Calculated properties

Q: What does DFT-PBEsol give for Co4 Ga1 Mn3 in Cmmm?
A: The magnetic moment is 1.51 μB per atom.

Q: What does r²SCAN+rVV10 give for Tl2Bi2Se5 in P-3m1?
A: The volume is 28.0 Å³ per atom.

Task: estimate the PBEsol+DMFT result for Ru1 Si1 Zr1 in P4/nmm.
Answer: largest lasting moment of a d shell in the paramagnet 0.000 μB, largest instantaneous moment of a d shell 1.455 μB and mass enhancement of the quasiparticles 1.053

Q: What does DFT-HSE06 give for Ag2 Ba2 In1 S2 Se4 Y1 in C2/m ([100] axis strained uniaxially by +1.5%)?
A: The longest distance from S to its first shell of neighbours is 3.148 Å and the mean transverse strain is -0.338 %.

Q: What does PBEsol+D3(BJ)+SOC give for As1 Ca2 I1 in P3m1 (shear strain of +2.25% between the [0001] and [1-100] directions) (remark: doubtful)?
A: The electron effective mass is 0.75 electron masses.

Q: What does MACE-MPA-0 (machine-learned potential) give for Cr1 Ni6 Sb1 in P4/mmm ([110] axis strained uniaxially by -1.6%)?
A: The energy relative to the unstrained cell is 2.192 meV/atom and the uniaxial stress, positive in tension is -3.731 GPa.

Q: What does DFT-HSE06 give for Te6 Ti1 V1 Zr1 in Cm (remark: doubtful: it includes the strain energy of another functional's geometry)?
A: The formation energy is -0.82 eV per atom.

Task: estimate the DFT-HSE06 result for Hg2 S3 Se3 Zn4 in P3m1.
Answer: theoretical smallest direct gap 1.518 eV and hole mass (harmonic mean over directions) 0.348 m_e

Q: What does DFT-PBEsol give for Al3 As4 Ga1 in R3m (-3% biaxial strain in (0001), no Poisson relaxation)?
A: The energy relative to the unstrained cell is 24.75 meV/atom and the mean in-plane stress, positive in tension is -6.092 GPa.

Q: What does r²SCAN+rVV10 give for 2H-MoSSe in P63mc?
A: The bulk modulus is 47 GPa.

Experimentally, Mo0.25W0.75S2 (alloy, P63/mmc) has an optical gap of 1.9 eV (1 layer, reflectance contrast at room temperature).
Q: What does GFN1-xTB (tight binding) give for Mo1 S8 W3 in Imm2?
A: The theoretical smallest direct gap is 1.635 eV.

Task: estimate the DFT-PBEsol result for orthorhombic-I ZrO2 in Pbca (biaxial ε_∥ = -1.6%, (001) plane) (remark: doubtful).
Answer: hole mass (harmonic mean over directions) 2.918 m_e

Task: estimate the optB86b-vdW result for Hf1 Se6 Zr2 in P-31c.
Answer: hole mass (harmonic mean over directions) 0.244 m_e

Q: What does MS-B86bl give for Cu4 Pb2 S1 Se1 Te4 in Cm?
A: The density of states within about 0.4 eV of the Fermi level is 0.541 states/eV per atom.

Task: estimate the DFT-r2SCAN result for Ti5Co3 in P4/mmm.
Answer: density of states within about 0.2 eV of the Fermi level 0.686 states/eV per atom, spin polarisation near the Fermi level 16.10 % and largest spin moment on one atom 1.340 μB

Task: estimate the PBEsol+DMFT result for V4IrNi3 in R-3m.
Answer: theoretical band gap 0.00 eV